Simulation summary

- CaF2 (calcium fluoride) (#225): r2SCAN static dielectric constant 7.2 [observed: static permittivity 6.47]
- defect chalcopyrite mercury thiogallate, +1.5% biaxial (001) strain at constant perpendicular cell length: PBEsol static dielectric constant 11.9
- MgZn3O4 (#156), (0001) biaxial strain, ε = -1%: PBEsol (remark: doubtful) static dielectric constant 8.6
- MgCdZn2O4 (Amm2), +1.2% biaxial strain in the (001) plane: PBE (remark: doubtful) static dielectric constant 9.9
- tetragonal BTO, (001) biaxial strain, ε = -2%: PBEsol static dielectric constant 69.4 [observed: unstrained BaTiO3 (perovskite, P4mm): static permittivity 1700 (ceramic)]
- ScAlGaN3 (#156): PBEsol static dielectric constant 38.2
- Cs2TiF6 (cesium hexafluorotitanate) (#164), (0001) biaxial strain, ε = -1.5%: PBEsol static dielectric constant 8.1
- YGaN2 (#156): PBE (remark: doubtful) static dielectric constant 15.1
- RbN3 (rubidium azide) (#123): PBEsol static dielectric constant 6.2
- Al2PAs (#156), (0001) biaxial strain, ε = +2%: r2SCAN static dielectric constant 10.1
- LuScO3 (lutetium scandate) (#156): PBEsol static dielectric constant 21.5
- WSSe (P-3m1), +1.5% shear strain between [1-100] and [11-20]: PBE+D3(BJ) static dielectric constant 12.5
- ZrTiCo2P2 (#115): r2SCAN static dielectric constant 27.4
- chalcopyrite magnesium silicon nitride, (001) biaxial strain, ε = +2.25%: PBE static dielectric constant 9.7 [observed: unstrained MgSiN2 (Pna21): static permittivity 10 (powder)]
- TiGe3O8 (#12), at the lattice parameters of TiSi3O8: PBE static dielectric constant 19.6
- GeCO4 (#216): PBE static dielectric constant 7.2
- rock-salt cesium fluoride: LDA static dielectric constant 8.6 [observed: static permittivity 8.08 (290 K)]
- AgAlTe2 (I-42d), +0.8% biaxial strain in the (001) plane: PBE (remark: doubtful) static dielectric constant 11.0
- GeC (germanium carbide) (#156), (0001) biaxial strain, ε = -4.5%: r2SCAN+D3(BJ) static dielectric constant 10.0
- LaH2F (#191), uniaxial [11-20] strain of +2%: PBEsol static dielectric constant 14.3
- wurtzite magnesium telluride: PBE static dielectric constant 8.0 [observed: static permittivity 6.1 (β, wurtzite)]
- zinc-blende gallium phosphide (#216): PBE+D3(BJ) static dielectric constant 12.5 [observed: static permittivity 11.1 (zincblende, 298 K)]
- cubic gallium nitride: PBE static dielectric constant 11.0 [observed: static permittivity 9.4 (zincblende, 300 K)]
- TiSiC2 (P3m1), +1.2% biaxial strain in the (0001) plane: PBE static dielectric constant 19.3
- delafossite ScCuO2 (#166), at a pressure of 3 GPa: PBEsol static dielectric constant 13.0
- MgZnSSe (#156): LDA static dielectric constant 8.2
- MgCl2 (Pmma): PBE+D3(BJ) static dielectric constant 13.2
- Be4TeSe3 (#215): PBEsol static dielectric constant 8.1
- anti-CdCl2-type Cs2O (R-3m), +2% biaxial strain in the (0001) plane, other dimensions held: PBEsol static dielectric constant 11.8
- magnesite (magnesium carbonate), uniaxial [11-20] strain of +3.6%: PBE static dielectric constant 7.6 [observed: unstrained MgCO3 (R-3c): static permittivity 8.1 (298 K)]
- WSeTe (#186), (0001) biaxial strain, ε = +0.75%: PBE+D3(BJ) (remark: doubtful) static dielectric constant 15.7
- rock-salt cesium chloride, at a pressure of 1.5 GPa: PBEsol static dielectric constant 5.2 [observed: CsCl (Pm-3m) at ambient pressure: static permittivity 6.95]